{"compound": "AlFeLa2O6", "space_group": "R-3, No. 148", "system": "ε_biax = +1.5% in the (0001) plane", "method": "GGA-PBEsol", "lattice constant a [Å]": 5.444, "lattice constant c [Å]": 13.01, "density [g/cm³]": 6.811, "mean distance to the nearest neighbour [Å]": 2.015, "shortest distance from La to its first shell of neighbours [Å]": 2.455, "longest distance from La to its first shell of neighbours [Å]": 2.989}
{"compound": "Ga2Cu9Au", "space_group": "P3m1, No. 156", "system": "ε_biax = -1.6% in the (0001) plane", "method": "PET-OMAD-S (machine-learned potential)", "volume [Å³/atom]": 12.4}
{"compound": "zinc-blende GaSb", "space_group": "F-43m", "system": "+2% uniaxial strain along [111]", "method": "GGA-PBE", "lattice constant a [Å]": 6.238, "density [g/cm³]": 5.243, "mean distance to the nearest neighbour [Å]": 2.694, "shortest distance from Sb to its first shell of neighbours [Å]": 2.694, "longest distance from Sb to its first shell of neighbours [Å]": 2.721, "mean transverse strain [%]": -0.356, "experiment": "unstrained GaSb (F-43m): a = 6.09 Å (single crystal, 300 K), density 5.61 g/cm³ (300 K)"}
{"compound": "BiTi2LaO6", "space_group": "R32, No. 155", "method": "CHGNet 0.3.0 (machine-learned potential)", "volume [Å³/atom]": 12.5}
{"compound": "Zn4CuO5", "space_group": "Imm2, No. 44", "method": "MACE-MPA-0 (machine-learned potential)", "volume [Å³/atom]": 12.4}
{"compound": "CuAu2Ge3", "space_group": "P-3m1, No. 164", "method": "SevenNet-l3i5 (machine-learned potential)", "volume [Å³/atom]": 18.7}
{"compound": "brunogeierite (GeFe2O4)", "system": "NM calculation", "method": "GGA-PBEsol", "energy relative to the ferromagnetic start [meV per Fe atom]": 651.5}
{"compound": "t-zirconium(IV) oxide", "method": "r²SCAN", "remark": "without LO-TO splitting", "highest zone-center phonon frequency [cm-1]": 647, "experiment": "highest zone-centre phonon 648 cm⁻¹ (tetragonal, powder, Raman spectroscopy)"}
{"compound": "CdZnSn2O6", "space_group": "R3", "system": "+0.5% biaxial strain in the (0001) plane", "method": "PBE0@PBE", "calculated band gap [eV]": 3.31}
{"compound": "Ga2NSb", "space_group": "P3m1", "system": "on the lattice of Ga2NAs", "method": "GGA-PBE", "mean distance to the nearest neighbour [Å]": 2.164, "mean distance from the Sb site to its 4 nearest neighbours [Å]": 2.516}
{"compound": "Ni2Pd", "space_group": "P-6m2", "method": "SevenNet-l3i5 (machine-learned potential)", "remark": "without LO-TO splitting", "highest zone-center phonon frequency [cm-1]": 303}
{"compound": "tetragonal WSi2", "space_group": "I4/mmm", "system": "+2% uniaxial strain along [001], other dimensions held", "method": "GGA-PBE", "density of states within about 0.2 eV of the Fermi level [states/eV per atom]": 0.104}